Crystal  Space group  Theory  Bulk elastic modulus [GPa]  observed
hexagonal Cs2W3O9(TeO3)  P63  LDA  69  -
rocksalt chromium mononitride  Fm-3m  r2SCANh  276  bulk modulus = 257 GPa (powder, 300 K, synchrotron X-ray diffraction in a large-volume press)
orthorhombic chromium(III) oxychloride (CrOCl)  Pmmn  optB88-vdW  46  bulk modulus = 29 GPa (orthorhombic FeOCl-type layered ambient phase, single crystal, single-crystal x-ray diffraction in diamond anvil cell)
zincblende cuprous chloride  F-43m  r2SCANh  55  bulk modulus = 39.33 GPa (zincblende, single crystal, adiabatic, ultrasonic pulse)
orthorhombic lanthanum gallate  Pnma  PBE  155  bulk modulus = 172 GPa (isothermal equation of state from diffraction to 2.2 GPa)
alpha-BiBO  C2  r2SCAN+D4, Reuss's bound, as under hydrostatic pressure  29  bulk modulus = 38 GPa (high-pressure powder XRD)
Tb3Fe5O12  Ia-3d  optB86b-vdW  159  -
rhombohedral antimony  -  OFR2  51  bulk modulus = 38.3 GPa (298 K, isothermal)
cubic Sc2O3  Ia-3  BLYP  160  bulk modulus = 198 GPa (single crystal, equation of state)
HoVO4  I41/amd  RPBE  117  bulk modulus = 143 GPa (powder, high-pressure X-ray diffraction in argon)
orthorhombic YCu2  Imma  LAK  78  -
strontianite (strontium carbonate)  -  PET-OMat, Reuss's bound at 300 K, on a structure that the potential relaxed and DFT didn't  49  bulk modulus = 58 GPa (strontianite, isothermal, pressure derivative assumed 4, DAC compression)
orthorhombic CeRhAs  Pnma  revTPSS, Reuss's bound, as under hydrostatic pressure  103  bulk modulus = 70 GPa (250 K, synchrotron powder XRD in a diamond anvil cell to 2.5 GPa)
orthorhombic perovskite calcium zirconium oxide  -  SCAN  167  bulk modulus = 154 GPa (GdFeO3-type perovskite, isothermal, from high-pressure compression)
Cr3Si-type V3Ge  -  PBEsol  202  bulk modulus = 168 GPa
zincblende aluminium phosphide  F-43m  HSEsol  93  bulk modulus = 95 GPa
rhombohedral BFO  -  LDA, Reuss's bound, as under hydrostatic pressure  116  bulk modulus = 100 GPa (powder, synchrotron XRD in a diamond anvil cell at room temperature)
chalcopyrite ZnSnP2  I-42d  HSE06  73  bulk modulus = 69.4 GPa (chalcopyrite, 298 K)
LuMnO3  P63cm  r2SCAN+rVV10  182  -
A15 trichromium silicide  -  PBE+D3  264  -
CaTiSiO5  C2/c  PBE0, Reuss's bound, as under hydrostatic pressure  131  bulk modulus = 131.4 GPa (titanite structure, A2/a, isothermal, high-pressure phase, fit to data above 3.6 GPa, K' fixed at 4, high-pressure X-ray diffraction)
NaCl-type ytterbium monoselenide  -  HSE06+D3  56  bulk modulus = 61 GPa (powder, high-pressure X-ray diffraction)
diaspore (AlO(OH))  Pnma  r2SCAN0  162  bulk modulus = 145.3 GPa (ultrasonics by Haussühl)
cubic diamond (carbon)  -  vdW-DF-cx  440  bulk modulus = 442 GPa (diamond, isothermal)